According to rev-vdW-DF2, NbWSSe3 in P3m1 has a cell volume per atom of 20.6 Å³/atom. According to DFT-PBEsol, Mg3Zn3S5Se in P3m1 has a formation energy of -1.08 eV/atom. According to SCAN, TiSiO4 in Cmmm has a lowest Γ-point phonon frequency excluding acoustic modes (imaginary reported as negative) of -120.4 1/cm. At the DFT-PBE level, HgZnSSe in R3m (remark: without LO-TO splitting) shows a highest phonon wavenumber at q = 0 (without LO–TO splitting) of 255 1/cm. At the HSE06@PBE level, the strontium magnesium fluoride SrMg2F6 in P-3m1 shows a computed E_gap of 8.21 eV. According to DFT-PBE, a 2D sheet of Hf2ZrS2Se4 (+1% biaxial strain in its plane) has an energy difference ΔE with respect to the unstrained lattice of 2.075 meV/atom and an avg. in-plane σ_2D (tension > 0) of 0.805 N/m. According to SevenNet-0 (machine-learned potential), zinc-blende SiGe has a G_Hill of 31.46 GPa, an E_Hill of 83.07 GPa and a ΔE relative to P3m1 of -3.41 meV/atom. At the SevenNet-0 (machine-learned potential) level, GaAlPSb in P3m1 shows a G_Hill of 21.48 GPa, an E_Hill of 57.63 GPa, an elastic stiffness c11 of 87.47 GPa, an elastic stiffness c12 of 44.83 GPa, an elastic stiffness c13 of 42.58 GPa and an elastic stiffness c33 of 114.1 GPa. As measured, BaCu2Se2 (Pnma) has a band gap of 1.63 eV (diffuse reflectance). At the GW (G0W0@PBE) level, BaCu2Se2 in I4/mmm (remark: doubtful: the step to a band edge, which was taken from another method's bands, may not hold here) shows a computed direct gap E_g,dir of 0.717 eV. At the PET-OMat-S (machine-learned potential) level, RuCoPtAl3 in P4mm shows a G_Hill of 87.06 GPa, an E_Hill of 225.3 GPa, an elastic stiffness c11 of 252.9 GPa, an elastic stiffness c12 of 159.3 GPa, an elastic stiffness c13 of 123.9 GPa and an elastic stiffness c33 of 320.1 GPa. At the rVV10 level, W2Re2SSe7 in Pm (+2.4% uniaxial strain along [100]) shows a computed E_gap of 0.00 eV. According to DFT-PBE, HfPtS2Se2 in P2/m (+3.38% shear strain between [001] and [010]) has a computed direct gap E_g,dir of 0.648 eV.